Formula & Space group & System & Functional & Remark & Result & measured \\
\hline
trigonal Bi1 Ga1 Se2 Te1 & P3m1 & at 1.5 GPa & r2SCAN+D3(BJ) & - & calculated band gap 0.00 eV & - \\
trigonal ordered Ga0.5Al0.5N & P3m1 & +1% biaxial strain in the (10-10) plane & HSE06@PBE & - & calculated lowest direct band-gap energy E_dir 3.733 eV & - \\
InGa3O6 & Cm & -3% uniaxial strain along [100] & PBE & - & V/N 11.8 Å3/atom & - \\
3R-tantalum disulphide & - & at 0.5 GPa & rev-vdW-DF2 & - & lowest optical phonon frequency at Γ (imaginary shown as negative) 227.7 1/cm & - \\
alpha-Si3N4 & P31c & - & LAK & doubtful: differences from other cells or methods may come from unequal k-meshes, smearings or other settings & me* 0.57 mₑ & Si3N4 (amorphous): electron mass = 0.5 m_e (film, approximate value) \\
orthorhombic Li4TiO4 (lithium orthotitanate) & Cmcm & - & HSE06 & - & calculated lowest direct band-gap energy E_dir 6.517 eV & - \\
trigonal C2 Mo3 P4 Ti3 & P-3m1 & - & PET-OMAD-S (machine-learned potential) & - & Voigt–Reuss–Hill shear modulus 119.4 GPa; polycrystalline Young's modulus (Hill) 300.4 GPa; elastic stiffness coefficient c11 315.2 GPa; elastic stiffness coefficient c12 103.1 GPa; elastic stiffness coefficient c13 161.1 GPa; elastic stiffness coefficient c33 426.5 GPa & - \\
tetragonal ordered W0.5Mo0.5O3 & P4mm & at 4.5 GPa & r2SCAN & - & calculated lowest direct band-gap energy E_dir 0.371 eV & - \\
trigonal S5 Se1 Sn2 V1 & P3m1 & -1.6% uniaxial strain along [1-100] & LDA & - & D(E) averaged from about 0.2 eV below to about 0.2 eV above EF 0.240 states/eV per atom; spin polarisation of the electronic states near the Fermi level 89.00 %; maximum local spin moment 1.141 μ_B & - \\
tetragonal ordered Ni3Ge0.5Si0.5 & P4/mmm & -3.6% biaxial strain in the (001) plane & PBEsol & - & strain perpendicular to the (001) plane 3.680 % & - \\
orthorhombic Co1 Ni1 Pt2 & Cmmm & - & EAM (force field) & - & V/N 12.8 Å3/atom & - \\
monoclinic Cu1 La1 S2 & P21/c & +1% uniaxial strain along [010] & PBEsol & - & V/N 20.0 Å3/atom & unstrained Cu1 La1 S2 (P21/c): volume = 20.86 Å³/atom (diffraction) \\
cubic ZnO (zinc monoxide) & F-43m & -1.5% uniaxial strain along [111] & Tersoff (force field) & - & total energy per atom referenced to zero strain 1.224 meV atom⁻¹; tension-positive uniaxial stress -2.205 GPa & - \\
orthorhombic Au1 Bi1 Cl4 & Cmmm & - & HSE06@PBE & - & calculated lowest direct band-gap energy E_dir 1.920 eV & - \\
tetragonal ordered TiGaSn0.5Ge0.5 & P4mm & - & SevenNet-l3i5 (machine-learned potential) & - & elastic stiffness coefficient c44 21.83 GPa & - \\
FeNiSi2 & P21 & -3% biaxial strain in the (001) plane & LDA & - & total energy per atom referenced to zero strain 27.24 meV atom⁻¹; avg. in-plane stress (+ = tension) -14.37 GPa & - \\
tetragonal Fe4 Si7 Ta4 & I4/mmm & - & PBE & - & enthalpy of formation -0.57 eV per atom & - \\
orthorhombic Ni1 Si6 V2 & Immm & - & PBEsol & - & ρ_calc 4.338 g/cm³; average nearest-neighbor distance 2.382 angstrom; a 3.443 angstrom; b-axis length 6.878 angstrom; c-axis lattice parameter 10.64 angstrom; mean bond length between the V site and its 8 nearest neighbours 2.514 angstrom & - \\
Zn2SnSiO6 & R3 & +1.6% biaxial strain in the (0001) plane & PBE+D3(BJ) & - & harmonic average of the effective mass of holes over crystal directions 2.330 mₑ & - \\
monoclinic C5 W6 & C2/m & - & PBEsol & - & enthalpy of formation 0.05 eV per atom & - \\
orthorhombic Al2 Bi3 Ga1 & Imm2 & - & PBEsol & - & V/N 31.9 Å3/atom & - \\
hexagonal ordered Si0.5Ge0.5 & P63mc & -1.5% biaxial strain in the (11-20) plane & GFN1-xTB (tight binding) & - & lowest optical phonon frequency at Γ (imaginary shown as negative) 45.26 1/cm & - \\
BaSrTi2O6 & P4/mmm & -1% uniaxial strain along [110] & MACE-MPA-0 (machine-learned potential) & - & total energy per atom referenced to zero strain 0.947 meV atom⁻¹; tension-positive uniaxial stress -2.420 GPa & - \\
tetragonal Ag1 Al1 La2 & P4/mmm & at 6 GPa & PBEsol & - & average Fermi velocity 3.535 10⁵ m/s & - \\
orthorhombic ordered SrZr0.5Ti0.5O3 & Amm2 & started as Cm & rigid-ion Morse (force field) & - & total-energy difference E − E_Amm2 0.00 meV atom⁻¹ & - \\
spinel ZnGa2O4 & Fd-3m & +2.4% uniaxial strain along [111] & HSE06@PBE & - & calculated band gap 4.12 eV & - \\
AuBr & - & sheet & PBE & - & E_vac − E_VBM 5.40 eV & - \\
cubic CdSb (cadmium monoantimonide) & Fm-3m & - & LDA & - & V/N 24.9 Å3/atom & CdSb (Pbca): volume = 28.46 Å³/atom (diffraction) \\
rhombohedral ordered GaP0.5Sb0.5 & R3m & -2.4% biaxial strain in the (11-20) plane & PBE & - & strain perpendicular to the (11-20) plane 1.542 % & - \\
cubic perovskite barium metatitanate & - & +1% uniaxial strain along [110], other dimensions held & PBEsol & - & lowest optical phonon frequency at Γ (imaginary shown as negative) -223.1 1/cm & - \\
trigonal ordered WSe0.5Te1.5 & P3m1 & -2.4% biaxial strain in the (0001) plane & rev-vdW-DF2 & - & V/N 23.4 Å3/atom & - \\
monoclinic La1 Na1 O6 Zr2 & Cm & - & LDA & - & minimum distance from Zr to any other atom 2.008 angstrom & - \\